r²SCAN+U predicts that Cu2Mn(PO4)2 [P1] has an average volume per atom of 11 Å³ per atom. r²SCAN gives LiMn2GaGe2 (lithium manganese gallium germanide) [P4mm] an average volume per atom of 16 Å³ per atom. r²SCAN+rVV10 predicts that Cu2Sn2O5 [P1] has an average volume per atom of 12 Å³ per atom. r²SCAN predicts that Ca3TiO5 (calcium titanium oxide) [P2_1/c] (nonmagnetic calculation) has an average volume per atom of 13 Å³ per atom. r²SCAN predicts that YSc2O4 [Pm] has an average volume per atom of 12 Å³ per atom. r²SCAN predicts that Ho3Mn6Fe7B2 [P6/mmm] has an average volume per atom of 15 Å³ per atom. r²SCAN gives HfZnSi2 (hafnium zinc silicide) [Pmma] an average volume per atom of 17 Å³ per atom. Measurements on BAsO4 (I-4) find a volume of 11.26 Å³/atom (diffraction). r²SCAN+rVV10 predicts that cristobalite-type boron arsenate [I-4] has an average volume per atom of 11 Å³ per atom. r²SCAN predicts that HgZn2O3 (mercury zinc oxide) [C2/c] has an average volume per atom of 14 Å³ per atom. r²SCAN+rVV10 gives Al(SCN)3 [P-31m] an average volume per atom of 16 Å³ per atom. r²SCAN gives Fe5Pd [P4/mmm] an average volume per atom of 12 Å³ per atom. In the lab, PdTe2 (P-3m1) shows a volume of 23.90 Å³/atom (113 K, diffraction). r²SCAN predicts that palladium ditelluride (PdTe2) [Fd-3m] has an average volume per atom of 29 Å³ per atom.